Computed values

compound	symmetry	case	functional	remark	result	measured
rhombohedral CaSb2RuO6	R3	-1.5% [0001] uniaxial strain	DFT-PBEsol	-	density of states within about 0.2 eV of the Fermi energy 0.429 states/eV per atom; spin polarization near EF -89.92 %; largest atomic spin magnetic moment 1.093 μB; strain energy Es 0.434 meV per atom; uniaxial stress (+ tensile, − compressive) -0.673 GPa	-
tetragonal Cr3FeCo4	I4/mmm	-	LDA (VWN)	doubtful	density of states within about 0.4 eV of the Fermi energy 1.223 states/eV per atom; spin polarization near EF -0.52 %; largest atomic spin magnetic moment 1.357 μB	-
tetragonal V4Al3	I4/mmm	-	DFT-PBEsol	-	V/N 14.0 Å3/atom	-
Ti4GaC2O	P-6m2	-	DFT-r2SCAN	-	density 5.321 g/cm3; average nearest-neighbor distance 2.203 angstrom; lattice constant a 3.027 angstrom; unit cell dimension c 11.85 angstrom; mean distance between the oxygen site and the 6 closest atoms 2.248 angstrom	-
tetragonal Ba2Fe2OSe2F2	I4/mmm	-	DFT-r2SCAN	-	elastic constant C13 48.03 GPa; elastic constant C33 82.37 GPa; elastic constant C44 41.14 GPa; largest atomic spin magnetic moment 3.468 μB; ν_VRH 0.284; longitudinal sound velocity vl (polycrystalline) 4.537 km s⁻¹	-
orthorhombic CuC2N3	Pnma	at 8 gigapascals	MACE-MPA-0 (machine-learned potential)	-	V/N 10.7 Å3/atom	-
rhombohedral Ag8In3Sn	R3m	+1% [0001] uniaxial strain	HSE12	-	calculated E_gap 0.00 eV	-
tetragonal Zr3HfCN3	P4/mmm	-	r2SCAN+SOC	-	density of states within about 0.2 eV of the Fermi energy 0.278 states/eV per atom	-
orthorhombic MnFe	Cmmm	-	LDA+SOC	-	density of states within about 0.2 eV of the Fermi energy 1.649 states/eV per atom; largest atomic spin magnetic moment 0.124 μB; largest magnitude of the atomic orbital moment μL 0.003 μB	-
NaLiHgTe2	I-4m2	-	PET-MAD-S 1.6 (machine-learned potential)	without LO-TO splitting	ω_max(Γ) 255 1/cm	-
orthorhombic C2N2	Pbca	+1% (001) biaxial strain	evGW@r2SCAN	-	calculated E_gap 10.04 eV	-
B19 VPt	Pmma	-	TM	doubtful: the cell isn't fully relaxed	V/N 13.9 Å3/atom	VPt (P4/mmm): volume 14.08 Å³/atom (diffraction)
cubic Ag3SbO4	P-43n	-	DFT-PBEsol	-	formation energy per atom -0.51 eV/atom	-
2H-ScCuO2	P63/mmc	+4.5% shear strain between [11-20] and [1-100]	DFT-HSE06	-	calculated Eg^dir 3.786 eV; strain energy Es 6.328 meV per atom; shearing stress (τ) 3.485 GPa	unstrained ScCuO2 (3-layer polytype, R-3m): optical gap 3.88 eV (powder, UV-vis absorption spectra)
MgCd3Zn2S6	P3m1	-3% biaxial strain in the (11-20) plane	DFT-HSE06	-	strain along the (11-20) plane normal 3.397 %	-
monoclinic Hf2Mn	C2/m	-	DFT-PBEsol	-	mean distance between the manganese site and the 8 closest atoms 2.679 angstrom	-
orthorhombic Au2InBi3	Amm2	-	DFT-r2SCAN	-	density 11.94 g/cm3; average nearest-neighbor distance 3.053 angstrom; lattice constant a 4.033 angstrom; length of lattice vector b 4.547 angstrom; unit cell dimension c 17.22 angstrom; avg. 1NN shell distance (Au site) 3.182 angstrom	-
trigonal Al6NP4As	P3m1	at 8 gigapascals	MS1	-	median optical transition energy 5.732 eV	-
hexagonal SrCd3Ga2	P6/mmm	-	DFT (LDA)	-	V/N 21.9 Å3/atom	-
monoclinic In2AlGa2P4As	Cm	-	DFT-HSE06	-	shortest In–neighbor distance in the first coordination shell 2.528 angstrom; longest center-to-vertex distance in the In coordination polyhedron 2.611 angstrom	-
tetragonal Sc6Ru4CuAu	I4/mmm	strained +1.5% in shear between [100] and [001]	DFT (LDA)	-	density of states within about 0.4 eV of the Fermi energy 0.512 states/eV per atom	-
tetragonal Ti2Co3Al	P4/mmm	-	DFT-HSE06	doubtful	density of states within about 0.2 eV of the Fermi energy 0.264 states/eV per atom; spin polarization near EF 68.23 %; largest atomic spin magnetic moment 1.577 μB	-
CO2	Pa-3	+3% uniaxial strain along [110]	HSE06+D3	-	CBM effective mass 0.71 m₀	-
tetragonal TiCo5Ge4	P4/mmm	-	PET-OMat-S (machine-learned potential)	-	K0 147 GPa	-
hexagonal NbZrN2	P-6m2	with the lattice vectors of HfZrN2	MS-PBEl	-	density of states within about 0.2 eV of the Fermi energy 0.485 states/eV per atom	-
tetragonal MoNi9As2	P4/mmm	+1.2% (110) biaxial strain	SevenNet-l3i5 (machine-learned potential)	-	V/N 11.6 Å3/atom	-
alpha-Zn2V2O7	-	at 1.5 gigapascals	DFT-r2SCAN	doubtful	CBM effective mass 2.41 m₀	-
rhombohedral TiZr2CrN4	R3m	-	DFT-PBEsol	-	net magnetic moment μ 0.23 μB/atom	-
tetragonal AuInS2	P42/m	+1% (001) biaxial strain	LAK	doubtful	directionally averaged hole effective mass (harmonic mean) 1.545 m₀	-
orthorhombic ordered Mg0.5Cd0.5Se	Amm2	+1% (100) biaxial strain	DFT-r2SCAN	-	strong-absorption edge at α = 10 × 10⁴ cm⁻¹ 3.210 eV; reflectivity at 589 nm 19.40 %; 589 nm refractive index 2.564; extinction coefficient k at 589 nm 0.145; 193 nm refractive index 2.271; extinction coefficient k at 193 nm 1.439	-
monoclinic V10Ru	C2/m	+2% (001) biaxial strain	DFT-r2SCAN	-	longest center-to-vertex distance in the V coordination polyhedron 2.649 angstrom; strain along the (001) plane normal -2.914 %	-
tetragonal ordered Hf0.5Ti0.5O2	P-421m	-1.6% (001) biaxial strain	WC	-	calculated E_gap 2.43 eV	Hf0.5Ti0.5O2 (orthorhombic, Pbcn): optical gap 3.42 eV (film, as deposited, indirect allowed transition, XPS Hf:Ti 0.48:0.52, optical absorption)